According to r²SCAN, a Cl atom occupying a S lattice site (Cl_{S}) (next to 3 Cd and 3 Pb) in rhombohedral Pb3CdS2Se2 (#160) (site fraction 1/8) has a lattice constant a of 4.219 Å, a lattice constant c of 41.39 Å, a mean distance from the doped site to its 6 nearest neighbours of 3.043 Å and a change in volume per atom of 0.987 %.
At the r²SCAN level, a Hg atom occupying an In lattice site (Hg_{In}) in monoclinic In2Al3Sb5 (#8) (site fraction 1/6) shows a lattice constant a of 7.711 Å, a lattice constant b of 22.38 Å, a lattice constant c of 4.448 Å, a mean distance from the doped site to its 4 nearest neighbours of 2.784 Å and a change in volume per atom of -0.358 %.
At the r²SCAN level, a Pb atom occupying an Al lattice site (Pb_{Al}) in trigonal Al2C (#164) (site fraction 1/18) shows a lattice constant a of 3.104 Å, a lattice constant c of 4.554 Å, a mean distance from the doped site to its 3 nearest neighbours of 2.337 Å and a change in volume per atom of 3.402 %.
At the r²SCAN level, cubic Ba4CaTa3O12 (#229) shows a lattice constant a of 8.318 Å.
According to r²SCAN, a Si atom occupying a C lattice site (Si_{C}) (site 2 of 2) in trigonal Nb4WC2N3 (#156) (dopant: Si, 25%) has a lattice constant a of 2.962 Å, a lattice constant c of 15.03 Å, a mean distance from the doped site to its 6 nearest neighbours of 2.700 Å and a change in volume per atom of 4.067 %.
At the GGA-PBEsol level, an Au atom occupying a Co lattice site (Au_{Co}) (site 2 of 4) in trigonal Mg3HfCo8 (#156) (site fraction 1/24) shows a lattice constant a of 4.766 Å, a lattice constant c of 7.902 Å, a mean distance from the doped site to its 6 nearest neighbours of 2.510 Å and a change in volume per atom of 2.010 %.
According to r²SCAN, LaTl2P2S7 (C2/m) has a lattice constant a of 20.82 Å, a lattice constant b of 6.687 Å, a lattice constant c of 9.672 Å and a β of the conventional cell of 109.0 °.
At the HSE level, monoclinic Cd4ZnTe5 (#8) shows a lattice constant a of 15.19 Å, a lattice constant b of 4.575 Å, a lattice constant c of 11.23 Å, a density of 5.634 g/cm³, a mean distance to the nearest neighbour of 2.771 Å and a β of the conventional cell of 119.4 °.
According to r²SCAN, a Te atom occupying a P lattice site (Te_{P}) in monoclinic Y6SbP2S3 (#12) (dopant: Te, 12.5%) has a lattice constant a of 17.64 Å, a lattice constant b of 4.045 Å, a lattice constant c of 8.101 Å, a mean distance from the doped site to its 6 nearest neighbours of 3.027 Å and a change in volume per atom of 1.110 %.
At the r²SCAN level, Ge substituting for Bi in Ti6ZnBi (Pm-3) (1 in 4) shows a lattice constant a of 5.141 Å, a mean distance from the doped site to its 12 nearest neighbours of 2.801 Å and a change in volume per atom of -1.900 %.
At the GGA-PBEsol level, monoclinic AgCuO2 (#14) shows a lattice constant a of 5.814 Å, a lattice constant b of 3.262 Å, a lattice constant c of 5.108 Å, a density of 7.394 g/cm³, a mean distance to the nearest neighbour of 1.918 Å and a β of the conventional cell of 109.4 °.
At the r²SCAN level, orthorhombic TiCo2NiSi2 (#31) shows a lattice constant a of 3.612 Å, a lattice constant b of 5.813 Å, a lattice constant c of 6.780 Å, a density of 6.547 g/cm³, a mean distance to the nearest neighbour of 2.314 Å and a shortest distance between two atoms of 2.200 Å.
At the r²SCAN level, As substituting for S in a sheet of HfSn2S2Se4 (1 in 6) shows a lattice constant a of 3.720 Å, a lattice constant b of 19.91 Å, a height between the outermost atoms of 3.276 Å, a mean distance from the doped site to its 3 nearest neighbours of 2.663 Å and a change in area per atom of 0.146 %.
At the r²SCAN level, tetragonal Au4Cu (#139) shows a lattice constant a of 2.874 Å and a lattice constant c of 19.78 Å.
As measured, ZnPbF6 (R-3) has a = 5.21, c = 14.15 Å. According to r²SCAN, rhombohedral ZnPbF6 (#148) has a lattice constant a of 5.172 Å, a lattice constant c of 14.32 Å, a density of 5.804 g/cm³, a mean distance to the nearest neighbour of 2.022 Å and a shortest distance between two atoms of 2.013 Å.
According to r²SCAN, cubic MnGa12 (#204) has a lattice constant a of 7.617 Å, a density of 6.701 g/cm³, a mean distance to the nearest neighbour of 2.764 Å and a mean distance from Ga to its 11 nearest neighbours of 2.844 Å.
According to r²SCAN, Ga substituting for Sn in CdSnO3 (Pnma) (1 in 8) has a lattice constant a of 5.587 Å, a lattice constant b of 7.872 Å, a lattice constant c of 5.445 Å, a mean distance from the doped site to its 6 nearest neighbours of 2.011 Å and a change in volume per atom of -1.199 %.
According to r²SCAN, Pt substituting for Co in Fe3Co4Ge (P4/mmm) (1 in 16) has a lattice constant a of 4.058 Å, a lattice constant c of 5.731 Å, a mean distance from the doped site to its 8 nearest neighbours of 2.561 Å and a change in volume per atom of 2.014 %.
At the r²SCAN level, ZrIr2In (I4/mmm) shows a lattice constant a of 4.329 Å and a lattice constant c of 7.293 Å.
According to r²SCAN, tetragonal Mg2Ir5CoB2 (#127) has a lattice constant a of 9.379 Å and a lattice constant c of 2.899 Å.
According to r²SCAN, an In atom occupying an Al lattice site (In_{Al}) (14-fold site) in tetragonal ScTiNi4Al2 (#123) (site fraction 1/8) has a lattice constant a of 4.200 Å, a lattice constant c of 5.993 Å, a mean distance from the doped site to its 14 nearest neighbours of 2.837 Å and a change in volume per atom of 1.426 %.
According to r²SCAN+D3(BJ), Bi4Sb2SeTe8 (Cm) has a lattice constant a of 22.50 Å, a lattice constant b of 4.322 Å, a lattice constant c of 10.74 Å, a density of 7.128 g/cm³, a mean distance to the nearest neighbour of 3.011 Å and a β of the conventional cell of 103.5 °.
According to r²SCAN, a Zr atom occupying a Hf lattice site (Zr_{Hf}) in cubic HfIrCuAl (#216) (site fraction 1/8) has a lattice constant a of 6.257 Å, a mean distance from the doped site to its 8 nearest neighbours of 2.731 Å and a change in volume per atom of 0.221 %.
At the r²SCAN level, tetragonal Sr2Mg2SiGe (#99) shows a lattice constant a of 4.544 Å and a lattice constant c of 7.551 Å.